Calculated properties

| Compound | Space group | System | Method | Remark | Result | experimental value |
|---|---|---|---|---|---|---|
| CaMgAgLa | F-43m, #216 | - | GGA-PBEsol | - | volume 27 Å³ per atom | - |
| Ca2ZrMnO6 | Fm-3m, #225 | - | PET-OMat-S (machine-learned potential) | not the ground state | volume 12 Å³ per atom | - |
| NiO | R-3m, #166 | uniaxial strain ∥ [1-100]: -1% | PBEsol+DMFT | - | computed band gap 4.5 eV | unstrained NiO (R-3m): band gap 3.5 eV (4 K, optical reflectivity) |
| Ti3Os | Immm, #71 | - | PET-OMat-S (machine-learned potential) | - | shear modulus (Hill average) 74.09 GPa; Young's modulus (Hill average) 190.8 GPa; Poisson's ratio (Hill average) 0.287; longitudinal speed of sound in a polycrystal 5.341 km/s; transverse speed of sound in a polycrystal 2.917 km/s; elastic Debye temperature 385.0 K | - |
| YTaN2O | Pmc2_1, #26 | - | GGA-PBEsol | - | volume 12 Å³ per atom | - |
| PbSnS2 | R-3m, #166 | (0001) biaxial strain, ε = +1.5% | r²SCAN | - | energy relative to the unstrained cell 2.853 meV/atom; mean in-plane stress, positive in tension 1.214 GPa | - |
| MoCo3 | Pm-3m, #221 | - | PET-OMat-S (machine-learned potential) | - | lowest optical phonon at the zone centre (negative if imaginary) 154.2 cm⁻¹ | - |
| Sc6Co3In2Ga | Cmmm, #65 | - | GGA-PBEsol | - | energy of mixing from Sc2CoIn and Sc2CoGa in the P4/mmm structure 13.93 meV/atom; Poisson's ratio (Hill average) 0.292; longitudinal speed of sound in a polycrystal 5.160 km/s; transverse speed of sound in a polycrystal 2.798 km/s; elastic Debye temperature 357.1 K | - |
| Zn3Sn2SiP6 | C2, #5 | - | vdW-DF-C09 | doubtful: it includes the strain energy of another functional's geometry | energy of formation -0.2 eV per atom | - |
| α-quartz SiO2 | P3_221, #154 | (0001) biaxial strain, ε = -2% | HSE06+BSE | - | binding energy of the lowest direct exciton 1.210 eV; refractive index at 589 nm with excitons 1.652 | unstrained SiO2 (quartz, P3121): refractive index 1.5442 (at 589 nm, 293 K); unstrained SiO2 (α-quartz, P3121): exciton binding energy 0.6 eV (single crystal, approximate, absorption edge minus first exciton peak) |
| Mg3HfZr2N6 | C2/m, #12 | - | GGA-PBEsol | - | volume 11 Å³ per atom | - |
| SiC | I2_12_12_1, #24 | pressurized to 20 GPa | r²SCAN | - | volume 10 Å³ per atom | SiC (R3m) at ambient pressure: volume 10.33 Å³/atom (diffraction) |
| ordered Cs0.25Rb0.25K0.5I | P2/m, #10 | - | GGA-PBEsol | - | mean electron mass 0.33 electron masses | - |
| HfTi2SiC4 | P3m1, #156 | - | r2SCAN+D3(BJ)-ATM | doubtful | static permittivity 22 | - |
| SrCdSi | P6_3/mmc, #194 | - | SCAN | - | computed band gap 0.0 eV | - |
| NbCoSi | F-43m, #216 | - | PET-OMat-S (machine-learned potential) | - | lowest optical phonon at the zone centre (negative if imaginary) 275.9 cm⁻¹; mean lattice thermal conductivity at 300 K 30.42 W/(m K); mean lattice thermal conductivity at 300 K with a single isotope of each element 30.60 W/(m K) | - |
| LiLa2AgO2Se2 | P-4m2, #115 | - | GGA-PBEsol | - | computed band gap 2.0 eV | - |
| PdNiGe2Si2 | R-3m, #166 | - | r²SCAN | without LO-TO splitting | top optical phonon 281 cm⁻¹ | - |
| ordered PbS0.25Se0.5Te0.25 | P4/mmm, #123 | (001) biaxial strain, ε = +1% | r²SCAN | without LO-TO splitting | top optical phonon 182 cm⁻¹ | - |
| Zr3PtPd2Al3 | P-62m, #189 | - | SevenNet-0 (machine-learned potential) | - | volume 18 Å³ per atom | - |
| Au2AgAl | P4/mmm, #123 | same cell size and shape as Au2AgZn | r²SCAN | - | resistivity times mean free path, ρλ (in the basal plane) 9.778 10⁻¹⁶ Ω m²; resistivity times mean free path, ρλ (along c) 11.13 10⁻¹⁶ Ω m² | - |
| Al3PSb2 | Pmm2 | - | CAM-B3LYP | - | computed band gap 3.7 eV | - |
| KNaHgTe2 | I-4m2, #119 | - | MS2 | - | energy of formation -0.7 eV per atom | - |
| ordered Sr0.5Ca0.5O | R-3m, #166 | - | LDA (VWN) | - | hole mass (harmonic mean over directions) 0.806 m_e | - |